Simulation summary

Formula; Symmetry; System; experimental value; Method; Volume [Å³ per atom]
La4Lu2O9; P3m1; -; -; r²SCAN; 15.2
F6In2MnZn; Fm-3m; +2% (110) biaxial strain; -; r2SCAN+rVV10; 14.6
ordered InSe0.75S0.25; R3m; +2% (0001) biaxial strain; -; rVV10; 30.4
Ag (elemental silver); -; +3% (111) biaxial strain; unstrained Ag (Fm-3m): volume = 16.87 Å³/atom (diffraction); optB88-vdW; 18.4
AlMg3Sc4; P4/mmm; -; -; mBEEF; 22.1
Cu2GaNi3; P2/m; -; -; HSEsol; 11.0
Cs2PdS2; Immm; -; -; r2SCAN+D3(BJ)-ATM; 28.8
BiLaO2S; I4mm; -; -; GGA-PBEsol; 18.1
ordered CaSe0.25Te0.75; Cmmm; -1.5% [010] uniaxial strain; -; GGA-PBEsol; 29.3
SiO2 (silicon dioxide); Cc; -; volume = 14.65 Å³/atom (diffraction); TM; 14.4
kesterite Cu2MgSe4Sn; -; -; -; r²SCAN; 24.0
NbS (niobium monosulfide); P-6m2; -; volume = 15.55 Å³/atom (diffraction); SCAN; 15.8
CdSiN2; I-42d; +2.4% biaxial strain in the (001) plane; -; SOGGA; 11.8
B1 beryllia; -; -; BeO (P63mc): volume = 6.90 Å³/atom (diffraction); GGA-PBEsol; 5.9
Cu2HgPbS4; I-42m; -; -; PET-OMat-S (machine-learned potential); 22.8
Ga2InTe2; Cm; -; -; MACE-MPA-0 (machine-learned potential); 27.7